C22H18O6 (C2): theory against experiment

Volume: calculated: r2SCAN+rVV10 8.96 Å³/atom | lab: 9.53 Å³/atom (110 K, diffraction)